First-principles data

| Compound | Space group | System | Functional | Remark | Result | experiment |
|---|---|---|---|---|---|---|
| Ga2Al3N5 | Imm2, no. 44 | Cd atom occupying an Al lattice site (CdAl) (site 2 of 2), substitution level 1/15 | LDA | doubtful: it includes the strain energy of another functional's geometry | energy of substitution 6.22 eV | - |
| SrAuSi | P63/mmc, no. 194 | neutral Si monovacancy (VSi), simulation box of 24 atoms | HSE | - | electronic DOS in a window of about ±0.4 eV centered on the Fermi energy 0.438 states/eV per atom | - |
| ScAuSi | P-6m2, no. 187 | (11-20) face, thickness t = 6.3 Å | r2SCAN+rVV10 | - | electronic DOS in a window of about ±0.2 eV centered on the Fermi energy 0.456 states/eV per atom | - |
| HfSi (hafnium monosilicide) | C2/c, no. 15 | - | r²SCAN | - | cell volume per atom 16.9 A^3/atom | HfSi (Pnma): volume = 16.97 Å³/atom (diffraction) |
| KRhSe2 | P-3m1, no. 164 | (11-20) face, thickness t = 9.6 Å | HSE | - | calculated VBM–CBM gap 0.96 eV | - |
| InGaPSb | P3m1, no. 156 | (11-20) face, thickness t = 6.3 Å | LDA | - | ionization potential 5.05 eV | - |
| Sc2MoO6 | P42/mnm, no. 136 | - | r²SCAN | - | formation energy per atom -3.07 eV per atom | - |
| Te2O3F2 | P-1, no. 2 | two-dimensional structure, thickness 1 layer | r2SCAN+rVV10 | - | conduction band minimum below the vacuum level 3.54 eV | - |
| LaSb5O12 | R-3m, no. 166 | Sc atom occupying a La lattice site (ScLa), substitution level 1/4 | PET-OMat-S (machine-learned potential) | - | energy of substitution 2.48 eV | - |
| C54-titanium disilicide | - | Ir atom occupying a Si lattice site (IrSi), substitution level 1/24 | TM | doubtful: it includes the strain energy of another functional's geometry | energy of substitution 1.33 eV | - |
| LaHfGe3 | P63/mmc, no. 194 | - | GGA-PBEsol | - | compression modulus 99 GPa | - |
| Y8C3N | R-3m, no. 166 | - | GGA-PBEsol | - | c33 115.6 GPa; c44 13.93 GPa; Voigt-Reuss-Hill Poisson ratio ν_VRH 0.304 | - |
| La2Ru2Al | Immm, no. 71 | (100) face, thickness t = 8.0 Å | GGA-PBEsol | - | surface energy 1.20 J/m^2 | - |
| Al5As2Sb3 | Cm, no. 8 | - | GGA-PBEsol | - | reciprocal of the direction-averaged inverse hole effective mass 0.199 m_0; shear modulus (VRH average) 32.35 GPa; Young's modulus (Voigt–Reuss–Hill average) 82.23 GPa; Voigt-Reuss-Hill Poisson ratio ν_VRH 0.271; empirical Vickers hardness estimate 4.884 GPa | - |
| La2AsTe | P4/mmm, no. 123 | (110) face, thickness t = 12.5 Å | vdW-DF2 | doubtful | electronic DOS in a window of about ±0.2 eV centered on the Fermi energy 0.456 states/eV per atom | - |
| U2Co2Sn | P4/mbm | (100) surface, 7.2 Å film | GGA-PBEsol | - | surface energy 1.88 J/m^2 | - |